DFT results

Formula, Space group, Case, Theory, Remark, Result, experiment
AgBiW₂O₈, P1̄, -, rVV10, -, m_h* (harmonic average over directions) 1.816 m_0, -
Cs2TlIrCl6, Fm-3m, -, MACE-MPA-0 (machine-learned potential), -, cell volume per atom 34 Å³ per atom, -
MgPb4Te2S2Se, C2/m, -, LC-ωPBE+SOC, -, cell volume per atom 28 Å³ per atom, -
BaO, P6₃/mmc, external pressure of 4 GPa, PBEsol, -, cell volume per atom 23 Å³ per atom, -
SnO, Pca21, -, rVV10, -, cell volume per atom 20 Å³ per atom, "SnO (P4/nmm): volume 18.13 Å³/atom (296 K, diffraction)"
MnSnS4, P2/m, +1.5% shear strain between [010] and [001], PBEsol+DMFT, -, largest local d moment surviving at long times in the paramagnet 3.106 μB; maximum equal-time d-shell moment 3.345 μB, -
ScInTe₃, Cmc2₁, -, r2SCAN+D3(BJ), -, cell volume per atom 33 Å³ per atom, -
RbAu2PSe4, I222, -, PBEsol, -, calculated E_g (direct) 0.798 eV, -
ordered ZnSn₀.₅Si₀.₅N₂, I4̄, -, LDA, -, Debye temperature derived from elastic moduli 588.1 K, -
SbInF₆, R3̄, -, PBEsol, -, lowest optical phonon frequency at Γ (imaginary shown as negative) 66.30 cm-1, -
HfTaAl₂, P4/mmm, -, PBEsol, -, cell volume per atom 17 Å³ per atom, -
SnClBr₃, Cc, -, HSE06+D3(BJ), -, cell volume per atom 30 Å³ per atom, -
ordered Ge₀.₁₂₅Si₀.₈₇₅, I4̄2m, biaxially strained by +1% in the (001) plane, GFN1-xTB (tight binding), -, cell volume per atom 23 Å³ per atom, -
Na3LiTe2, P-4m2, -, r2SCAN0, -, calculated band gap E_g 4.0 eV, -
Hf2TiRu3Fe3Sn3, Imm2, -, r2SCAN, -, cell volume per atom 15 Å³ per atom, -
MgSc2Pd3, P4/mmm, -, HSE06, -, lowest optical phonon frequency at Γ (imaginary shown as negative) 81.66 cm-1, -
ordered Mg₀.₅Zn₀.₅S, I4̄2d, uniaxially strained by +3% along [110], HSE06, without LO-TO splitting, maximum zone-center phonon frequency (no LO-TO splitting) 342 cm-1, -
MgGeO3, P21/m, "+3.6% biaxial strain in the (001) plane, other dimensions held", r2SCAN+D3(BJ), -, strain energy 27.49 meV/atom; mean in-plane stress σ_∥ (positive = tensile) 9.534 GPa, -
Li₂YO₆I, R3̄, external pressure of 16 GPa, HSE12+SOC, -, calculated E_g (direct) 6.333 eV, -
ordered Ga₀.₈Al₀.₂P, Imm2, -, PET-OMat-S (machine-learned potential), -, Debye temperature derived from elastic moduli 438.7 K, -
Ba₃Sc₂ZrS₅O₄, P1, -, PBEsol, -, cell volume per atom 20 Å³ per atom, -
ordered GaP₀.₅As₀.₂₅Sb₀.₂₅, P3m1, uniaxially strained by +2% along [11̄00], r2SCAN, -, "strain energy 3.022 meV/atom; uniaxial stress (+ tensile, − compressive) 2.143 GPa", -
InVO2, R-3m, -, HSE06, -, magnetization M 0.5 μ_B/atom, -
CaLa2Pd3, P4/mmm, -, r2SCAN, -, DOS near E_F (about ±0.4 eV) 0.568 states/eV per atom, -